When SrCd2As2 (P-3m1) is calculated with r2SCAN+rVV10, the calculated smallest direct band-gap energy Eg,dir is 0.69 eV.

We ran HSE on Pb3O2(OH)2 (I-4) and found that its calculated smallest direct band-gap energy Eg,dir is 3.50 eV.

When Pb4TiO6 (Cc) is calculated with HSE, the calculated smallest direct band-gap energy Eg,dir is 3.37 eV and the calculated Eg^SOC is 3.06 eV.

We ran HSE on Rb3Y4Cu6O4I13 (Pmma) and found that its calculated smallest direct band-gap energy Eg,dir is 3.41 eV and its calculated Eg^SOC is 3.23 eV.

When Na3Cd2TaO6 (C2/m) is calculated with HSE, the calculated smallest direct band-gap energy Eg,dir is 4.07 eV.

When Be2Si2SbAs3 (Pc) is calculated with HSE, the calculated smallest direct band-gap energy Eg,dir is 1.47 eV and the calculated Eg^SOC is 1.09 eV.

When ZrRuPo (F-43m) is calculated with HSE, the calculated smallest direct band-gap energy Eg,dir is 0.49 eV.

When BaS2 (P63/mmc) is calculated with HSE06+D3, the calculated smallest direct band-gap energy Eg,dir is 3.16 eV, the calculated Eg^SOC is 3.11 eV, the crystal density is 3.42 g/cc and the formation energy ΔEcp relative to the most competing phases is 205 meV/atom. In the lab, BaS2 (C2/c) shows a band gap of 2.7 eV (film, 295 K, optical transmission). In the lab, BaS2 (YbS2 type, C2/c) shows a density of 3.84 g/cm³ (single crystal, X-ray density, X-ray diffraction).

We ran HSE on Ba9Ni4Sn5O27 (R-3m) and found that its calculated smallest direct band-gap energy Eg,dir is 3.35 eV and its calculated Eg^SOC is 3.27 eV.

We ran HSE on Th3NpO8 (I-43m) and found that its calculated smallest direct band-gap energy Eg,dir is 3.51 eV.

When Ir3OsSb3Te2S3 (R3) is calculated with HSE, the calculated smallest direct band-gap energy Eg,dir is 1.88 eV and the calculated Eg^SOC is 1.30 eV.

We ran r2SCAN+U on high-pressure delta-V2O5 and found that its calculated smallest direct band-gap energy Eg,dir is 1.84 eV. As measured, V2O5 (Pmmn) has a smallest direct gap of 2.3 eV (powder, diffuse reflectance).